DFT results

TiMo3N4 (space group P-6m2, #187); MS2; density of electronic states g(E) within roughly 0.2 eV on either side of the Fermi level: 0.424 states/eV per atom
AlN (aluminum nitride), ε_biax = +2.4% in the (11-20) plane, all other strains zero; GW (G₀W₀@PBE); theoretical electronic band gap: 5.34 eV [experiment: unstrained AlN (wurtzite, P63mc): band gap = 6.2 eV (300 K, direct)]
TiSnTaS6 (space group P3m1, #156), ε_biax = +2% in the (0001) plane, all other strains zero; DFT (LDA); theoretical electronic band gap: 0.00 eV
ZnSe2 (zinc diselenide) (space group P-3m1, #164); DFT (LDA); formation energy from the elements: -0.15 eV/atom
Sn2PbSi5 (space group Pm), +3.6% biaxial strain in the (001) plane; SevenNet-0 (machine-learned potential); cell volume per atom: 27.0 Å^3/atom
Bi2FeInO6 (space group R3); LDA+U (remark: doubtful); harmonic mean of the directional hole effective masses: 2.922 m0
K4PbP2 (space group R-3m); DFT-PBEsol; lowest zone-center optical phonon frequency (negative if imaginary): -120.3 1/cm
Sn2GeSiS8 (space group Pmmm); SevenNet-0 (machine-learned potential) (remark: doubtful: it relaxed to a cell whose proportions differ from the given one's by over 8%); lowest zone-center optical phonon frequency (negative if imaginary): -247.7 1/cm
CdI2-type MgI2 (space group P-3m1), -1.6% biaxial strain in the (0001) plane; rVV10; cell volume per atom: 33.9 Å^3/atom [experiment: unstrained MgI2 (P-3m1): volume = 34.18 Å³/atom (150 K, diffraction)]
VO2 (vanadium dioxide) (space group I4_1/amd, #141); revTPSS; density of electronic states g(E) within roughly 0.2 eV on either side of the Fermi level: 0.488 states/eV per atom; spin polarisation of the electronic states near the Fermi level: 99.81 %; maximum spin magnetic moment on a single atom: 1.086 μB
SnSi7 (space group P2_1/m, #11), ε_[001] = +1.6%, uniaxial; MACE-MPA-0 (machine-learned potential); cell volume per atom: 22.2 Å^3/atom
WSe2 (tungsten diselenide), sheet; DFT-PBE; electron work function: 4.97 eV
Mo3IrO8 (space group R-3), -2.4% biaxial strain in the (0001) plane; DFT (LDA); density of electronic states g(E) within roughly 0.4 eV on either side of the Fermi level: 0.610 states/eV per atom; spin polarisation of the electronic states near the Fermi level: 15.12 %; maximum spin magnetic moment on a single atom: 0.886 μB
Al3PAs2 (space group Cmc2_1, #36), ε_[010] = -1.5%, uniaxial; DFT-PBEsol (remark: without LO-TO splitting); top zone-centre optical mode: 426 1/cm
Hf2VN3 (space group P-3m1, #164); MACE-MPA-0 (machine-learned potential) (remark: without LO-TO splitting); top zone-centre optical mode: 506 1/cm
RuPdSi2 (space group Pmn21); DFT-PBE; crystal density: 7.719 g/cm^3; mean nearest-neighbour distance: 2.424 Å; a-axis lattice constant: 3.122 Å; cell length b: 5.619 Å; c-axis length: 6.466 Å; mean Ru-site bond distance (CN = 10): 2.670 Å
W4MoN5 (space group P-6m2, #187); DFT (LDA); density of electronic states g(E) within roughly 0.2 eV on either side of the Fermi level: 0.515 states/eV per atom
Pb4Se3Te (space group C2/m, #12); DFT-PBEsol; minimum first-shell distance around Se: 3.057 Å; maximum distance from Se to its first-shell neighbors: 3.088 Å
Sc2InGaO6 (space group R3, #146); DFT-PBE; theoretical electronic band gap: 3.04 eV
GaBNAs (space group P3m1, #156); PBE+D4 (remark: without LO-TO splitting); top zone-centre optical mode: 870 1/cm
CoSBr (space group Pmmn, #59); DFT-PBE; density of electronic states g(E) within roughly 0.2 eV on either side of the Fermi level: 0.260 states/eV per atom
ScV2N2Cl (space group P-6m2, #187); PET-OMat-S (machine-learned potential); cell volume per atom: 12.6 Å^3/atom
Ni2AlSb (space group P4mm, #99), +3% equibiaxial strain in (100); DFT-PBE; theoretical electronic band gap: 0.00 eV
CdCl2 (cadmium chloride), sheet, +1.6% in-plane biaxial strain; DFT-PBE; CBM depth below vacuum: 4.33 eV
SnPbTeSe (space group P1, #1); DFT-r2SCAN (remark: doubtful: it includes the strain energy of another functional's geometry); formation energy from the elements: -0.46 eV/atom
Mn2NiCuSb2 (space group R3m, #160), ε_[0001] = -1.6%, uniaxial; DFT-PBEsol; average transverse strain: 0.453 %
TiWAl4 (space group F222); DFT-PBE; a-axis lattice constant: 5.022 Å; cell length b: 8.394 Å; c-axis length: 9.113 Å; crystal density: 5.872 g/cm^3; mean nearest-neighbour distance: 2.689 Å
zinc-blende ZnO, ε_[111] = +3%, uniaxial; MS2; lowest zone-center optical phonon frequency (negative if imaginary): 374.9 1/cm
rutile ruthenium dioxide, +1.2% equibiaxial strain in (001); DFT-r2SCAN; density of electronic states g(E) within roughly 0.2 eV on either side of the Fermi level: 0.522 states/eV per atom
SnPbSi2O8 (space group Imm2); DFT-PBEsol; cell volume per atom: 10.5 Å^3/atom
corundum-type rhodium(III) oxide, +1.5% equibiaxial strain in (10-10); DFT-PBE; harmonic mean of the directional hole effective masses: 2.446 m0; strain energy: 4.575 meV atom⁻¹; average in-plane normal stress (+ tensile, − compressive): 4.450 GPa
Cd4Mn2Se3Te3 (space group Pm), -3.6% biaxial strain in the (001) plane; DFT-PBE (remark: doubtful: the gap is so narrow that the bands may be crossed or inverted); theoretical electronic band gap: 0.03 eV